Computed values

| Formula | Space group | System | measured | Functional | Remark | Result |
|---|---|---|---|---|---|---|
| MgTiGa2 intermetallic | P4/mmm | neutral Ti-on-Ga antisite defect, 32-atom cell | - | rev-vdW-DF2 | - | density of states within about 0.4 eV of the Fermi energy 0.505 states/eV per atom |
| ordered Ba0.5Ca1.5Ge | Pmc21 | (110) facet, 13.0 Å film | - | DFT-PBEsol | - | γ_surf 0.7 J m⁻² |
| KCdCO3F | P-6c2 | neutral Cd vacancy defect, 42-atom cell | undoped KCdCO3F (P-6m2): optical gap 5.46 eV (powder, UV-vis diffuse reflectance) | hybrid DFT (HSE06) | - | theoretical max. energy gap near E_F 4.170 eV; theoretical energy separation between the highest filled and lowest empty states 0.000 eV; largest local spin magnetic moment μ_spin 0.226 Bohr magnetons |
| yttrium scandium indium nitride (Y6ScInN8) | P2/m | neutral Y vacancy defect (site 4 of 4), 32-atom cell | - | DFT (r2SCAN) | - | average outward displacement of the defect's nearest neighbors 0.160 Å; largest atomic shift in the host crystal 0.161 Å |
| titanium manganese telluride (TiMnTe4) | P-3m1 | P replacing Te (next to 3 Ti), 1 in 16 | - | rVV10 | - | substitution energy 0.4 eV |
| InGaSeTe | P3m1 | neutral Ga-on-In antisite defect (site 3 of 3), 36-atom cell | - | HSE06+D3(BJ) | - | theoretical max. energy gap near E_F 0.625 eV; theoretical energy separation between the highest filled and lowest empty states 0.625 eV |
| NiAl5 intermetallic | P4/mmm | (110) facet, 7.9 Å film | - | HLE17 | doubtful | density of states within about 0.2 eV of the Fermi energy 0.427 states/eV per atom |
| Mg4CuGa intermetallic | C2/c | neutral Cu-on-Ga antisite defect, 24-atom cell, from the pure elements | - | DFT (r2SCAN) | - | E_form 0.5 eV |
| Te2SeO7 | - | vanadium replacing Te in a sheet, 1 in 8 | - | mBEEF | - | CBM depth below vacuum 6.4 eV |
| Na2BaMgP2O8 | P-3 | Sb substituting for P, 12.5% Sb | - | hybrid DFT (HSE06) | - | lattice parameter a 5.355 Å; unit-cell edge length c 7.053 Å; average of the 4 shortest interatomic distances from the doping site 1.849 Å; atomic volume change ΔΩ/Ω_0 2.574 % |
| TaMo2 intermetallic | I4/mmm | - | - | TASK | - | density of states within about 0.4 eV of the Fermi energy 0.418 states/eV per atom |
| Rh3PtTe8 | C2/m | neutral Rh vacancy (site 1 of 2), 36-atom cell | - | r²SCAN+SOC | - | density of states within about 0.4 eV of the Fermi energy 0.409 states/eV per atom |
| nickel zinc arsenide (NiZnAs) | F-43m | neutral As-on-Ni antisite defect, 24-atom cell | - | hybrid DFT (HSE06) | - | density of states within about 0.4 eV of the Fermi energy 0.261 states/eV per atom |
| Zr6CN3 | C2 | - | - | DFT (LDA) | doubtful: it includes the strain energy of another functional's geometry | formation energy referenced to the Immm phases of Zr3N2 and Zr3C2 -18.04 meV/atom |
| sodium silver gold carbide (Na3AgAu2C6) | C2/m | - | - | DFT-PBEsol | - | hole eff. mass (directional harmonic avg.) 0.828 mₑ; G_VRH 23.62 GPa; Young's modulus E in the Hill approximation 60.82 GPa; highest zone-center phonon frequency of the computed cell 1992 cm-1; formation energy referenced to the P4/mmm phases of NaAgC2 and NaAuC2 -1.705 meV/atom; polycrystalline Poisson's ratio ν (Hill average) 0.287 |
| CrIr8 | I4/mmm | Au substituting for Ir (next to 1 Cr and 11 Ir), 1 in 24 | - | DFT (r2SCAN) | - | density of states within about 0.4 eV of the Fermi energy 0.809 states/eV per atom |